Simulation summary

At the PBE level, SnSe2 in Fd-3m shows an energy of formation of -0.33 eV per atom. Measurements on SnSe2 (P-3m1) find a formation enthalpy of -124.7 kJ/mol (298 K). According to PBE+D3(BJ), SbVN2Cl2 in R3m has an energy of formation of -0.41 eV per atom. According to LDA, Ga2PAs in Pmc21 has an energy of formation of -0.34 eV per atom. At the PET-OMat-S (machine-learned potential) level, FeCo2Sn3 in Pmma shows an energy of formation of -0.05 eV per atom. At the revPBE+D3 level, a sheet of AgCuI2 in P2_1/m (1 ML) shows an energy of formation of -0.22 eV per atom. According to LDA, InGaAl2N4 in Pm (remark: doubtful: it includes the strain energy of another functional's geometry) has an energy of formation of -1.01 eV per atom. According to MACE-MPA-0 (machine-learned potential), NbSSe in R3m (remark: doubtful: it includes the strain energy of another functional's geometry) has an energy of formation of -0.94 eV per atom. At the r²SCAN level, YMnSi in P4/nmm (remark: doubtful: it includes the strain energy of another functional's geometry) shows an energy of formation of -0.60 eV per atom. At the PBE level, Cd5S2SeTe2 in R3m (remark: doubtful: it includes the strain energy of another functional's geometry) shows an energy of formation of -0.59 eV per atom. At the LDA level, ε-Ti2N in P4_2/mnm (remark: doubtful: it includes the strain energy of another functional's geometry) shows an energy of formation of -1.63 eV per atom. In the lab, Ti2N (P42/mnm) shows a formation enthalpy of -397.4 kJ/mol (handbook value quoted as experimental). According to PBE, Ge4Si in C2/m (remark: doubtful: it includes the strain energy of another functional's geometry) has an energy of formation of 0.03 eV per atom. According to PBE, 2-MnP4 in P-1 has an energy of formation of -0.40 eV per atom. At the PBE level, HfZrRu2 in Fm-3m shows an energy of formation of -0.72 eV per atom. At the PBE+D3 level, rock salt ZnO in Fm-3m (remark: doubtful: it includes the strain energy of another functional's geometry) shows an energy of formation of -1.33 eV per atom. In the lab, ZnO (P63mc) shows a formation enthalpy of -83.17 kcal/mol (powder, 298 K, inactive, BET 0.5 m2/g). At the PBEsol level, orthorhombic perovskite CaZrS3 (remark: doubtful: it includes the strain energy of another functional's geometry) shows an energy of formation of -1.82 eV per atom. At the r²SCAN level, wurtzite BN (remark: doubtful: it includes the strain energy of another functional's geometry) shows an energy of formation of -1.34 eV per atom. When BN (P63mc) is measured, the formation enthalpy is -262 kJ/mol (w-BN (wurtzitic), 298 K, derived from measured w-BN to h-BN transformation enthalpy, differential scanning calorimetry). At the PBE+D3(BJ) level, a sheet of tetragonal BiOCl in P4/nmm (1 ML) shows an energy of formation of -1.33 eV per atom. According to PET-OMat-S (machine-learned potential), MoReSe4 in C2/m (remark: doubtful: it includes the strain energy of another functional's geometry) has an energy of formation of -0.40 eV per atom. According to PBE, Cd3Ga2SnO8 in Cm has an energy of formation of -1.42 eV per atom. According to PBE, gamma''-FeN (remark: doubtful) has an energy of formation of -0.05 eV per atom. At the PBEsol level, AgPd2AuSn2 in P-3m1 shows an energy of formation of -0.31 eV per atom. According to TPSS, Au4Pb2As2PSb in Cm (remark: doubtful: it includes the strain energy of another functional's geometry) has an energy of formation of 0.12 eV per atom. According to vdW-DF-cx, Pb2Si2GeC3 in Fmm2 (remark: doubtful: it includes the strain energy of another functional's geometry) has an energy of formation of 0.79 eV per atom. At the PBEsol level, In5GaSb6 in Pm shows an energy of formation of -0.07 eV per atom. At the LDA level, In2GaSe2S in Cm (remark: doubtful: it includes the strain energy of another functional's geometry) shows an energy of formation of -0.51 eV per atom. At the SCAN level, spinel CdAl2S4 in Fd-3m (remark: doubtful: it includes the strain energy of another functional's geometry) shows an energy of formation of -1.16 eV per atom. At the PBE level, Cu2IrOsO6 in R-3 shows an energy of formation of -0.65 eV per atom. According to r²SCAN, WMo in Cmmm (remark: doubtful: it includes the strain energy of another functional's geometry) has an energy of formation of 0.01 eV per atom. According to PBEsol+D3(BJ), a sheet of BiSbSeTe2 in P2/m (1 ML) (remark: doubtful: it includes the strain energy of another functional's geometry) has an energy of formation of -0.10 eV per atom. At the rVV10 level, ZrSnS2Se2 in Pm (remark: doubtful: it includes the strain energy of another functional's geometry) shows an energy of formation of -0.87 eV per atom. According to optB88-vdW, Nb3HfO8 in Immm (remark: doubtful: it includes the strain energy of another functional's geometry) has an energy of formation of -3.16 eV per atom. At the PBE+D3 level, a sheet of AlB3N4 shows an energy of formation of -0.92 eV per atom.